First-principles data

Formula	Space group	Case	Functional	Remark	Result	expt.
Al1 Ba1 Pd2	R-3m	V_{Ba} (q = 0) defect, 52 atoms per supercell	r²SCAN	-	density of states within about 0.4 eV of the Fermi energy 0.437 states/eV per atom	-
Co2 Fe2 Ni1 Pt1	P-3m1	(11-20) surface plane, 8.1 Å thick film	LDA	-	workfunction 5.07 eV	-
stibnite Sb2S3	Pnma	sheet, 2 layers	r2SCAN+D3(BJ)	-	CBM depth below vacuum 4.06 eV	-
La2Ni2GeSi	P4mm	In substituting for Si, 1 in 4	r2SCAN-L	doubtful: it includes the strain energy of another functional's geometry	ΔE_sub 0.75 eV	-
Ag1 Cu2 Ni3 Sn2	P-4m2	Zn_{Ag} defect, on 1 of 4 sublattice sites	PBEsol	-	ΔE_sub -0.28 eV	-
Hf2 N5 Nb1 Zr2	I4mm	(110) surface plane, 4.5 Å thick film	HSE06	-	workfunction 2.79 eV	-
I2 S2 Zr1	-	As_{S} defect (site 2 of 2) in a sheet, on 1 of 12 sublattice sites	PBEsol	-	ΔE_sub 1.53 eV	-
Np	Pnma	-	PET-OMat-S (machine-learned potential)	-	mean atomic volume 18.5 A^3/atom	volume = 19.22 Å³/atom (diffraction)
Ge4 Mo1 W1	P4/mmm	(110) surface plane, 4.7 Å thick film	PBEsol+DMFT	-	calculated bandgap energy 0.00 eV	-
La7 Ni16	Fmm2	Pt_{Ni} defect (6-fold site), on 1 of 32 sublattice sites	r²SCAN	-	lattice parameter a 10.27 Å; lattice parameter b 10.33 Å; lattice parameter c 14.43 Å; doped-site bond distance d_avg, averaged over the 6 nearest neighbours 2.582 Å; relative change in volume per atom 0.850 %	-
K2CoS2	Ibam	Sr substituting for K, 1 in 12	r²SCAN	not the ground state	ΔE_sub -1.19 eV	-
Mg2SnZnO4	Pm	Ga substituting for Sn, 1 in 4	LDA	-	calculated largest spacing between adjacent energy levels near the Fermi level 1.307 eV; calculated HOMO-LUMO gap 0.000 eV	-
Ag4 Ba1 Mg6	P-6m2	V_{Mg} (q = 0) defect (11-fold site), 33 atoms per supercell	HSE06	-	density of states within about 0.4 eV of the Fermi energy 0.462 states/eV per atom	-
In1 Pd1 Pt1 Y1	F-43m	-	TM	-	calculated bandgap energy 0.00 eV	-
Co1 Ni5 S8	F-43m	Se_{S} defect (next to 4 Ni), 6.25% Se doping	HSE12s	-	density of states within about 0.4 eV of the Fermi energy 0.355 states/eV per atom	-
Al1 B1 N2	P-4m2	V_{N} (q = 0) defect (next to 4 B), 32 atoms per supercell	LAK	doubtful	total magnetization of the cell 0.043 μB; highest spin moment of any atom 0.005 μB	-
Ba1 H4 S2 Sr3	Cm	-	r2SCAN-L	-	calculated bandgap energy 2.16 eV	-
Pt2AuCu9	P4/mmm	neutral Cu-on-Au antisite, 48-atom cell, from the pure elements	SevenNet-0 (machine-learned potential)	-	formation enthalpy 0.17 eV	-
Ag1 In5	I4/mcm	Pb_{In} defect (9-fold site), on 1 of 20 sublattice sites	PBEsol	-	density of states within about 0.4 eV of the Fermi energy 0.419 states/eV per atom	-
Cd1 Hg4 S4 Se1	P1	-	PET-OMAD-S (machine-learned potential)	-	K0 56 GPa	-
Ca1 O4 W1	I4_1/a	Ru_{Ca} defect, 10% Ru doping	HLE17	-	total magnetization of the cell 4 μB; highest spin moment of any atom 3.456 μB	-
Mo1 Se3 Ta1 Te1	Pmm2	Mo_{Ta} (q = 0) defect (next to 6 Se), 24-atom supercell, referenced to the pure elements	r2SCAN+rVV10	doubtful: the cell's symmetry or starting geometry may have kept it from a lower structure	formation enthalpy 0.61 eV	-
Al4P2BiAs	I-4	-	B3PW91	-	calculated bandgap energy 1.99 eV	-
Cs1 Se4 Tl1 Y2	P-6m2	(11-20) surface plane, 6.2 Å thick film	HSE06	-	CBM depth below vacuum 2.15 eV	-
As5 Ga8 P3	Cm	V_{As} (q = 0) defect (site 5 of 5), 32-atom supercell, referenced to the pure elements	HSE06	doubtful: it includes the strain energy of another functional's geometry	formation enthalpy 3.46 eV	-
Cl3 In1 Mg1	Pm-3m	Cl_{In} (q = 0) defect, 40-atom supercell, referenced to the pure elements	PET-OMat-S (machine-learned potential)	doubtful: the cell's symmetry or starting geometry may have kept it from a lower structure	formation enthalpy 2.92 eV	-
Co1 Fe1 Pd2	I4/mmm	(100) surface plane, 7.5 Å thick film	r²SCAN	-	net magnetic moment μ 1.50 Bohr magnetons per atom	-
Ruddlesden-Popper Ba2ZrO4	I4/mmm	Sr substituting for Ba, 1 in 10	HSE06	-	calculated largest spacing between adjacent energy levels near the Fermi level 4.634 eV; calculated HOMO-LUMO gap 4.634 eV	-
La2Y4Sn3O2	I4/mmm	-	MACE-MPA-0 (machine-learned potential)	-	E_f -1.62 eV atom⁻¹	-
Al1 Ca2 La1 N1	P4/mmm	La_{Ca} (q = 0) defect, 30 atoms per supercell	HSE06	-	density of states within about 0.4 eV of the Fermi energy 0.563 states/eV per atom	-
Li2 Na2 O4 Zr1	C2/m	V_{Li} (q = 0) defect, 27 atoms per supercell	PBEsol	-	total magnetization of the cell 1 μB; highest spin moment of any atom 0.134 μB	-
hcp Ca	P63/mmc	(0001) surface, 19.2 Å film	PBEsol	-	calculated bandgap energy 0.00 eV	bulk Ca (fcc, Fm-3m): band gap = 0 eV (a metal, no gap)